Q: What does r2SCAN give for ordered Al0.25Ga0.75N [Cm]?
A: The mean atomic volume is 11.2 Å³ per atom.

Task: estimate the r2SCAN result for ordered Mg0.5Cd0.5O [R3m] (under 8 GPa).
Answer: calculated VBM–CBM gap 1.26 eV

As measured, unstrained SrCO3 (Pnma) has a volume of 12.84 Å³/atom (diffraction).
Task: estimate the BEEF-vdW result for SrCO3 [R3m] (under uniaxial strain of +1.5% in the [0001] direction).
Answer: mean atomic volume 13.9 Å³ per atom

Task: estimate the OFR2 result for Ir4Fe [R-3m].
Answer: DOS near EF (about ±0.2 eV) 0.979 states/eV per atom, degree of spin polarisation around EF -8.28 % and largest atomic spin magnetic moment 2.645 Bohr magnetons

Task: estimate the PBEsol result for AuInSb2 [P-4m2].
Answer: mean atomic volume 31.1 Å³ per atom

Q: What does r2SCAN give for CuY2Lu [P4/mmm]?
A: The DOS near EF (about ±0.2 eV) is 1.478 states/eV per atom, the Fermi velocity averaged over the Fermi surface is 2.453 10⁵ m/s, the orientationally averaged unscreened plasma frequency is 3.466 eV, the free-carrier plasma energy in the ab plane is 3.944 eV, the Drude plasma energy ħω_p along the c axis is 2.217 eV and the mean ρ0 × λ over crystal directions is 12.99 10⁻¹⁶ Ω m².

Q: What does PBEsol give for ordered CdS0.2Se0.6Te0.2 [R3m] (under uniaxial strain of -1.2% in the [11-20] direction)?
A: The elastic strain energy is 0.537 meV per atom and the applied uniaxial stress (σ > 0 for tension) is -0.501 GPa.

Task: estimate the r2SCAN result for AlCuPt2 [Pmmm].
Answer: resistivity ρ at 300 K 4.5 μΩ-cm

Q: What does HSE06 give for AgAu3 [Cmmm] (remark: doubtful: it includes the strain energy of another functional's geometry)?
A: The enthalpy of formation is -0.04 eV/atom.

Q: What does MACE-MPA-0 (machine-learned potential) give for BeBa2N2 [I4/mmm] (under uniaxial strain of -1.5% in the [100] direction)?
A: The mean atomic volume is 20.4 Å³ per atom.

Task: estimate the PBEsol result for Al4NiY3 [Im-3m] (remark: doubtful: the cell and its end members may not have kept one structure).
Answer: ΔE_mix vs. Pm-3m YAl and Pm-3m NiAl 305.4 meV per atom

Task: estimate the HSE06 result for Al2PSbO8 [Cmmm].
Answer: calculated VBM–CBM gap 4.15 eV

Q: What does DD-r²SCANH give for ordered AuTlI1.5Br2.5 [P1] (+3% (001) biaxial strain, out-of-plane dimension fixed)?
A: The calculated VBM–CBM gap is 1.64 eV.

Q: What does HISS give for PtMnF6 [R-3] (under uniaxial strain of +1% in the [11-20] direction)?
A: The largest atomic spin magnetic moment is 4.473 Bohr magnetons.

Q: What does HSE06 give for NbW3 [P42/mmc]?
A: The c33 is 526.9 GPa, the c44 is 65.58 GPa, the ν_VRH is 0.340, the longitudinal acoustic velocity (polycrystalline average) is 5.128 km s⁻¹, the aggregate shear-wave velocity VS is 2.526 km s⁻¹ and the ΘD (elastic) is 332.0 K.

Q: What does r2SCAN give for Ta3Sn2SbO12 [P1]?
A: The density ρ is 7.800 g/cm³, the mean nearest-neighbour distance is 1.945 Å, the a-axis lattice constant is 4.855 Å, the lattice parameter b is 5.546 Å, the lattice parameter c is 8.982 Å and the average distance between Sb and its 6 nearest neighbours is 1.992 Å.

Task: estimate the PBEsol result for CrPt5 [P-62m] (remark: not the ground state).
Answer: DOS near EF (about ±0.2 eV) 1.418 states/eV per atom, degree of spin polarisation around EF 53.36 %, G_VRH 70.81 GPa, Young's modulus (Voigt–Reuss–Hill average) 194.7 GPa, c11 402.6 GPa and c12 203.2 GPa

Q: What does r2SCAN give for InGa3AsBi3 [Amm2] (+1% (001) biaxial strain, out-of-plane dimension fixed)?
A: The mean nearest-neighbour distance is 2.647 Å, the shortest center-to-vertex distance in the Ga coordination polyhedron is 2.524 Å and the longest center-to-vertex distance in the Ga coordination polyhedron is 2.808 Å.

Q: What does r²SCAN-L give for FeLa3Sb [P4mm]?
A: The enthalpy of formation is -0.51 eV/atom.

Q: What does PET-OMAD-S (machine-learned potential) give for GaB2As3 [P3m1]?
A: The average κL at 300 K is 50.35 W/mK, the κph(300 K) perpendicular to the c axis is 61.75 W/mK, the lattice thermal conductivity κL along c at 300 K is 27.57 W/mK and the mean phonon thermal conductivity κph at 300 K, excluding phonon-isotope scattering is 51.55 W/mK.

Q: What does PET-OMat-S+D3(BJ) (machine-learned potential) give for ordered Zr0.5Ti0.5S3 [Pm] (applied [010]–[001] shear of +3.6%) (remark: without LO-TO splitting)?
A: The top zone-centre optical mode is 550 cm-1.

Task: estimate the r2SCAN result for ThSrF6 [Fm-3m].
Answer: wavenumber of the lowest-lying optical phonon at the Brillouin zone centre (negative if imaginary) 25.73 cm-1, orientationally averaged electronic relative permittivity εr,∞ 1.796, long-wavelength index of refraction (isotropic average) 1.340 and refractive index difference ne − no 0.000

Q: What does TASK give for Pt2Co3Cu [P2/m]?
A: The magnetic moment per atom is 1.17 μ_B/atom.

Task: estimate the B3LYP result for WIn6O12 [R-3].
Answer: calculated VBM–CBM gap 4.02 eV

Q: What does r2SCAN give for TaVMoP3 [Cm]?
A: The mean atomic volume is 14.6 Å³ per atom.

Q: What does r²SCAN+SOC give for Cd2InTlF4Cl2 [I4mm] (under 4 GPa)?
A: The mean atomic volume is 19.5 Å³ per atom.

Task: estimate the HSE06+D3(BJ) result for Hg3GeS4 [P1].
Answer: bulk elastic modulus 46 GPa

Task: estimate the B1WC result for Ba2Tl2O5 [Ima2] (+1.2% biaxial strain in the (001) plane).
Answer: calculated VBM–CBM gap 0.00 eV

Task: estimate the HSE06 result for ordered SrLaAgSe1.5S1.5 [Cm] (remark: doubtful: it includes the strain energy of another functional's geometry).
Answer: ΔE_mix vs. C2/m SrLaAgSe3 and C2/m SrLaAgS3 17.96 meV per atom

Task: estimate the PBEsol result for Al3AgY4 [Pmmm].
Answer: wavenumber of the lowest-lying optical phonon at the Brillouin zone centre (negative if imaginary) 15.13 cm-1, electron-phonon coupling parameter 0.439 and 300 K electron mean free path 3.879 nm

Q: What does HSE12s give for Ga2CoNb [P4/mmm] (remark: doubtful)?
A: The mean atomic volume is 15.0 Å³ per atom.

Task: estimate the MACE-MPA-0 (machine-learned potential) result for Al2Zn2MgLa [P-3m1].
Answer: G_VRH 38.22 GPa, Young's modulus (Voigt–Reuss–Hill average) 95.82 GPa, c11 125.9 GPa, c12 34.34 GPa, c13 38.47 GPa and c33 109.4 GPa